1. Sr3Co2WO9 [C2/m]: r2SCAN+U mean atomic volume 12.1 Å³ per atom
2. Ta2Co2GaSb [I-42d]: DFT (r2SCAN) mean atomic volume 16.3 Å³ per atom
3. LaScPd2Sn2 [P-3m1]: DFT (r2SCAN) mean atomic volume 22.6 Å³ per atom
4. Ca2Cu3O4Br2 [I4/mmm]: r2SCAN+U mean atomic volume 16.8 Å³ per atom
5. Mg2NiPd [P4/mmm]: DFT (r2SCAN) mean atomic volume 14.7 Å³ per atom
6. Y2Pd9In [P4/mmm]: DFT (r2SCAN) mean atomic volume 16.8 Å³ per atom
7. C12H6O4·2H2O [P-1]: r2SCAN+rVV10 mean atomic volume 9.6 Å³ per atom; vs measured: volume = 10.78 Å³/atom (293 K, diffraction)
8. Ca2LaTi2O7 [I4/mmm]: r2SCAN+U mean atomic volume 12.4 Å³ per atom
9. C28H22Cd3O20P4 [P-1]: r2SCAN+rVV10 mean atomic volume 10.4 Å³ per atom
10. AgPu(PO4)2 [P-1]: DFT (r2SCAN) mean atomic volume 14.7 Å³ per atom
11. LaNiN [P42/mmc]: DFT (r2SCAN) mean atomic volume 16.4 Å³ per atom
12. K2(NH3)H2 [Cm]: r2SCAN+rVV10 mean atomic volume 14.9 Å³ per atom
13. RbFe(SO4)2 [C2/m]: r2SCAN+U mean atomic volume 14.5 Å³ per atom
14. K3As2Br6Cl3 [P-3m1]: r2SCAN+rVV10 mean atomic volume 29.9 Å³ per atom
15. Ca2Rh4GaAs3 [P-4m2]: DFT (r2SCAN) mean atomic volume 17.6 Å³ per atom
16. Cs2BaPb2S4 [C2/m]: r2SCAN+rVV10 mean atomic volume 34.3 Å³ per atom
17. CuAg5Au2 [Pbam]: DFT (r2SCAN) mean atomic volume 16.6 Å³ per atom
18. KTlNpCl6 [P-31c]: r2SCAN+U mean atomic volume 35.0 Å³ per atom
19. YCu2Al [P63/mmc]: DFT (r2SCAN) mean atomic volume 17.3 Å³ per atom
20. Rb4AuHBr2 [P2/m]: r2SCAN+rVV10 mean atomic volume 37.5 Å³ per atom
21. Cs3PdF5 [P4/mbm]: DFT (r2SCAN) mean atomic volume 22.9 Å³ per atom
22. C16H13N3O [Pc]: r2SCAN+rVV10 mean atomic volume 9.1 Å³ per atom
23. Ac3AlS6 [Cmc21]: r2SCAN+rVV10 mean atomic volume 28.2 Å³ per atom
24. Ti15NbO32 [P-4m2]: r2SCAN+U mean atomic volume 11.6 Å³ per atom
25. Ba3Te2S [Immm]: r2SCAN+rVV10 mean atomic volume 39.5 Å³ per atom
26. Ag2Pt(NH3)4(C2O4)2 [P21/c]: r2SCAN+rVV10 mean atomic volume 9.8 Å³ per atom; vs measured: volume = 10.39 Å³/atom (120 K, diffraction)
27. CdIn2Cl4 [Pbam]: r2SCAN+rVV10 mean atomic volume 27.6 Å³ per atom
28. IrSn4 [I41/acd]: DFT (r2SCAN) mean atomic volume 23.2 Å³ per atom; vs measured: volume = 22.66 Å³/atom (diffraction)
29. TiTa3V8 [P3m1]: DFT (r2SCAN) mean atomic volume 14.8 Å³ per atom
30. Sc3Ir2Pd [P4/mmm]: DFT (r2SCAN) mean atomic volume 17.0 Å³ per atom
31. Sr2AuGa7 [P-4m2]: DFT (r2SCAN) mean atomic volume 21.0 Å³ per atom
32. CsH2ClF8 [P-1]: DFT (r2SCAN) mean atomic volume 15.9 Å³ per atom